| Compound | Symmetry | Method | Remark | Result | expt. |
|---|---|---|---|---|---|
| C15 ScCo₂ | - | r2SCAN | - | average volume per atom 13.7 A^3/atom | volume 13.63 Å³/atom (diffraction) |
| IrSn₂ | Fm3̄m | HSE06 | - | average volume per atom 21.1 A^3/atom | volume 21.22 Å³/atom (diffraction) |
| T′-neodymium copper oxide | I4/mmm | r2SCAN, with HSE06's ε∞ | - | εs 16.3 | static permittivity 19.3 (single crystal, in the basal plane, 300 K, infrared reflectance) |
| Rh2VSn | I4/mmm | SCAN | - | μ_spin(V) 1.65 μB | - |
| antifluorite potassium monoxide | - | PBEsol | - | average volume per atom 21.2 A^3/atom | volume 22.22 Å³/atom (diffraction) |
| rocksalt calcia | Fm3̄m | PBE0 | - | TO phonon wavenumber at the Brillouin zone centre 279 cm-1 | zone-centre TO phonon 295 cm⁻¹ |
| YbCd6 | I23 | r2SCANh | - | average volume per atom 22.7 A^3/atom | volume 22.76 Å³/atom (diffraction) |
| niobium(V) fluoride | C2/m | HSE06 | it relaxed far from the starting structure | computed E_gap 7.20 eV | - |
| Rb2CuCl4 | Cmce | r2SCANh | - | ΔHf -1.66 eV atom⁻¹ | - |
| alpha-gallium(II) telluride | - | HSE06+D3 | - | computed smallest valence-to-conduction band separation at the same k-point 1.56 eV | band gap 1.8 eV (monoclinic, direct) |
| MgAgAs-type ErPdSb | - | PBEsol | - | single-crystal elastic constant C33 164 GPa; single-crystal elastic constant C44 54.3 GPa; single-crystal elastic constant C66 54.3 GPa | - |
| PbCu₂O₂ | C2/c | PBE | - | unit-cell edge length a 8.249 Å; b 8.473 Å; cell parameter along the c axis 6.089 Å; crystallographic angle β 132.16 deg | a = 8.223, b = 8.289, c = 6.015 Å (diffraction, on the paper's own axes) |
| CsGdZnTe3 | Cmcm | B3LYP | - | μ_spin(Gd) 7.03 μB | - |
| defect chalcopyrite HgGa2S4 | I-4 | rVV10 | - | ΔHf -0.56 eV atom⁻¹ | - |
| Li2SiO3 | Cmc21 | HSEsol | - | average volume per atom 9.6 A^3/atom | volume 9.83 Å³/atom (298 K, diffraction) |
| dimagnesium silicide | Fm3̄m | PBE0 | - | computed smallest valence-to-conduction band separation at the same k-point 3.18 eV | smallest direct gap 2.1 eV (fluorite, Γ15 to Γ1 transition, from optical spectra) |